DFT results

MoPtS4, sheet
functional: DFT-r2SCAN
work function: 5.4 eV

Ba2TiSnO6 (P4mm), +3% uniaxial strain along [110]
functional: rigid-ion Morse (force field)
remark: doubtful
energy relative to the unstrained cell: 5.737 meV/atom
uniaxial stress, positive in tension: 4.414 GPa

orthorhombic vanadium diselenide (Imma, #74)
functional: DFT-PBEsol
volume: 33 Å³ per atom

trigonal GaAlNP (P3m1, #156)
functional: PET-OMAD-S+D3(BJ) (machine-learned potential)
bulk modulus: 120 GPa

tetragonal La₂TiBiO₆ (P4/mmm, #123)
functional: DFT-PBEsol
formation energy: -2.4 eV per atom

LaAuTi2O6 (P4/mmm)
functional: DFT-PBEsol
calculated smallest direct gap: 1.625 eV

orthorhombic TiPtSi₄ (Amm2, #38)
functional: DFT-PBEsol
formation energy: -0.3 eV per atom

tetragonal KAg₂AsO₄ (I-42m, #121)
functional: DFT-PBE
volume: 16 Å³ per atom
measured: volume 15.42 Å³/atom (293 K, diffraction)

Fe4AsP (P4mm), -1.2% biaxial strain in the (001) plane
functional: TPSS
net magnetic moment: 0.0 μB per atom

lisitsynite (KBSi₂O₆), +1.5% uniaxial strain along [001]
functional: PET-OMat-S+D3(BJ) (machine-learned potential)
volume: 12 Å³ per atom
measured: unstrained KBSi2O6 (P212121): volume 12.23 Å³/atom (diffraction)

L10 PtZn (P4/mmm), +0.5% biaxial strain in the (001) plane
functional: SevenNet-l3i5 (machine-learned potential)
lowest optical phonon at the zone centre (negative if imaginary): 135.7 cm⁻¹

WTi3Si3Ge (Pm), +1.2% biaxial strain in the (001) plane
functional: DFT-PBE
volume: 15 Å³ per atom

orthorhombic HfZr₂SiO₈ (Pmm2, #25)
functional: DFT-PBE
remark: doubtful: it includes the strain energy of another functional's geometry
formation energy: -2.9 eV per atom

Bi3SbTe6 (Pm), +2.4% uniaxial strain along [100]
functional: DFT-HSE06
calculated smallest direct gap: 0.598 eV

monoclinic NbMoRu₃Co₃ (Pm, #6)
functional: SevenNet-l3i5 (machine-learned potential)
lowest optical phonon at the zone centre (negative if imaginary): 65.10 cm⁻¹

germanium(IV) sulfide, isolated sheet
functional: vdW-DF-cx
ionization potential: 5.3 eV

monoclinic scandium tantalate (Pc, #7), -1% biaxial strain in the (010) plane
functional: DFT-r2SCAN
longest distance from Sc to its first shell of neighbours: 2.239 Å
strain normal to the (010) plane: 0.716 %

Se (R-3)
functional: rev-vdW-DF2
bulk modulus: 16 GPa
measured: Se (P3121): bulk modulus 9.097 GPa

4H-SiC (P63mc), +0.5% biaxial strain in the (0001) plane
functional: SCAN
hole mass (harmonic mean over directions): 0.583 m_e
measured: unstrained SiC (4H, P63mc): hole mass 1 m_e (density-of-states)

CoBrCl, isolated sheet
functional: DFT-PBEsol
net magnetic moment: 1.0 μB per atom

delta-titanium dihydride
functional: DFT-r2SCAN
lowest optical phonon at the zone centre (negative if imaginary): 1112 cm⁻¹

monoclinic CoNi₂Pt (P2/m, #10)
functional: DFT-r2SCAN
net magnetic moment: 0.9 μB per atom

rhombohedral Li₂TaNbSe₆ (R3, #146)
functional: DFT-PBE
mean electron effective mass: 0.80 electron masses

magnetite (Fe3O4) (Fd-3m), at 6 GPa
functional: DFT-PBEsol
density of states within about 0.4 eV of the Fermi level: 0.503 states/eV per atom
spin polarisation near the Fermi level: -58.49 %
largest spin moment on one atom: 3.427 μB
measured: Fe3O4 (Fd-3m) at ambient pressure: ordered moment 3.6 μB (single crystal, for Fe, 298 K, B (octahedral) site, possibly 1.2% Ti, room temperature uncertain)

rutile HfO2 (P42/mnm), +1% uniaxial strain along [110]
functional: DFT-PBEsol
mean electron effective mass: 0.73 electron masses

lead(II) selenide, isolated sheet, -1% uniaxial strain in its plane, at right angles to a shortest lattice vector
functional: DFT-PBEsol
mean electron effective mass: 0.11 electron masses

In4GaPAs4 (I4mm)
functional: DFT-PBEsol
density of states within about 0.2 eV of the Fermi level: 0.567 states/eV per atom

MgB2ZrO6 (R-3)
functional: DFT-PBEsol
volume: 10 Å³ per atom

Li2BrCl (Imma)
functional: DFT-PBEsol
formation energy: -1.8 eV per atom

tetragonal TaNbN₂ (P4/mmm, #123)
functional: DFT-PBE
formation energy: -0.9 eV per atom

rhombohedral CoNi₃Si₄ (R3, #146)
functional: DFT-r2SCAN
formation energy: -0.4 eV per atom

orthorhombic CdIn (Cmmm, #65)
functional: LAK
remark: doubtful: it includes the strain energy of another functional's geometry
formation energy: 0.0 eV per atom